1. TaAu2 (space group #139): r2SCAN+rVV10 a-axis plasma energy ħω_p 4.29 eV, plasma frequency ωp along b 4.29 eV, ωp,c 4.48 eV, intraband plasma frequency maximised over crystal directions 4.48 eV
2. monoclinic GaTe: r2SCAN+rVV10 calculated energy gap 1.31 eV [experimental value: band gap 1.8 eV (0 K)]
3. W2MoB3 (space group Cmcm), gap: HSE06, wavelength: 248, period: 100, width: 30, height: 150: r2SCAN, with independent particles Re(ñ) of the film at 248 nm 3.03, thin-film extinction coefficient (k) at λ = 248 nm 2.28
4. SrInSn4 (space group #71): r2SCAN meta-GGA shear elastic modulus 21 GPa, Young's modulus of elasticity 53 GPa
5. La4BiSe3 (space group #221): r2SCAN+rVV10 ΔEf -1.98 eV/atom
6. Zr2NiOsSb2 (112) (space group #115), without spin polarization: r2SCAN meta-GGA E_surf 1.75 J/m^2
7. Cu4Mn13Al11Te32 (space group P-4): r2SCAN meta-GGA average volume per atom 30.6 Å³ per atom
8. BaRe2O8 (space group #82): r2SCAN meta-GGA ρ 5.22 g/cm³, ΔE vs. competing phases 22 meV/atom, E_coh per atom 5.81 eV/atom [experimental value: BaRe2O8 (phase not stated): density 5.91 g/cm³]
9. YTaB4 (211) (space group #55): r2SCAN meta-GGA E_surf 2.28 J/m^2
10. Ta2CoNi4 (space group #12): DFT (PBEsol) net spin moment 0.00 μB/atom
11. Zr2TiB6 (space group #55): r2SCAN meta-GGA average volume per atom 9.9 Å³ per atom
12. NbNOF6 (space group #2): HSE06 hybrid DFT calculated minimum vertical gap between the valence and conduction bands 5.24 eV
13. MoReS3Cl (space group #2): r2SCAN+rVV10 ΔEf -0.87 eV/atom
14. TiMn (space group #221): r2SCAN meta-GGA average volume per atom 13.9 Å³ per atom
15. CuVO2 (space group R-3m), temperature: 300, grain: 50: Boltzmann equation in PET-OMat, on a structure that the potential relaxed and DFT didn't average lattice thermal conductivity at 300 K for a grain size of 50 nm (BTE, machine-learning potential) 10.36 W m⁻¹ K⁻¹
16. RbNiIO6 (space group #149), temperature: 300, grain: 50: Boltzmann equation in PET-MAD, on a structure that the potential relaxed and DFT didn't fractional contribution of the wave-like channel to κph at T = 300 K from the BTE using a machine-learning potential (MLP) 1.66 %, proportion of heat-carrying phonon scattering due to 4-phonon interactions at 300 K (Peierls-Boltzmann equation, machine-learning force field) 7.3 %, Λ50 at 300 K (phonon BTE, MLIP) 19.0 nm, aa component of the lattice thermal conductivity tensor at 300 K (phonon Boltzmann equation, ML interatomic potential) 10.62 W m⁻¹ K⁻¹, κ_lat along the b axis at 300 K from the phonon Boltzmann equation with a machine-learned potential 10.62 W m⁻¹ K⁻¹, lattice thermal conductivity along the c axis at 300 K (BTE, MLIP) 1.58 W m⁻¹ K⁻¹
17. ZrTa2S6 (space group #12): r2SCAN+rVV10 net spin moment 0.00 μB/atom
18. LiYSn (space group #216), temperature: 300, mass of: Li, mass: 60.0: Boltzmann equation in PET-MAD, on a structure that the potential relaxed and DFT didn't, with Li's mass set to 60 proportion of lattice thermal conductivity due to intermode tunnelling at 300 K (Boltzmann transport, ML interatomic potential, modified mass for one element) 2.00 %, Γ_4ph/Γ_total of heat-carrying modes (300 K, MLIP-based BTE, modified mass for one element) 14.0 %, κ-weighted median phonon MFP at 300 K with mass substitution on one element (Boltzmann transport, ML force field) 45.7 nm, κL along a at 300 K (MLIP + BTE, one element's mass changed) 3.62 W m⁻¹ K⁻¹, lattice thermal conductivity along the b axis at 300 K from the Boltzmann transport equation using a machine-learning potential with the atomic mass of one element changed 3.62 W m⁻¹ K⁻¹, lattice thermal conductivity along the c axis at 300 K (BTE, machine-learning potential) with the atomic mass of one element changed 3.62 W m⁻¹ K⁻¹
19. chalcopyrite BeGeN2, temperature: 300, bands: hse06, carriers: holes, doping: 19: r2SCAN's bands fitted to HSE06's (with spin-orbit coupling) HSE06+SOC band gap of the bands used 4.45 eV
20. CdGa30P30S (space group #146), without spin polarization: r2SCANh average volume per atom 20.3 Å³ per atom
21. Cu12Si5O16 (space group #197): r2SCAN with independent particles and HSE06's gap Abbe number 21.3, polarization anisotropy of the absorption onset 0.00 eV, ε∞ (IPA) 2.97, maximum theoretical power conversion efficiency (PCE) of a solar absorber layer 500 nm thick 0.2 %, optical absorption coefficient α at 589 nm 0.00 per μm
22. Cs2Cd3Te4 (space group #13): r2SCAN+rVV10 average volume per atom 38.0 Å³ per atom [experimental value: Cs2Cd3Te4 (Ibam): volume 37.08 Å³/atom (diffraction)]
23. Mg2NbB6 (space group #191): r2SCAN with the coupling to phonons γ (r2SCAN) 6.03 mJ/(mol K²)
24. Cs3Al3OSe4S (space group #14): r2SCAN meta-GGA lattice thermal conductivity κa at 300 K from r2SCAN BTE calculations 0.25 W m⁻¹ K⁻¹, κ_lat,b (300 K, BTE, r2SCAN) 0.40 W m⁻¹ K⁻¹, lattice thermal conductivity κL in the c direction at 300 K from the phonon BTE with the r2SCAN functional 0.56 W m⁻¹ K⁻¹, Λ at κ_cum/κL = 0.5 (r2SCAN phonon BTE, 300 K) 1.1 nm, isotropic average of the lattice thermal conductivity tensor at 300 K without isotopic disorder (phonon Boltzmann equation, r2SCAN meta-GGA) 0.38 W m⁻¹ K⁻¹, four-phonon scattering fraction for heat-carrying modes at 300 K from the Boltzmann transport equation with r2SCAN 18.0 %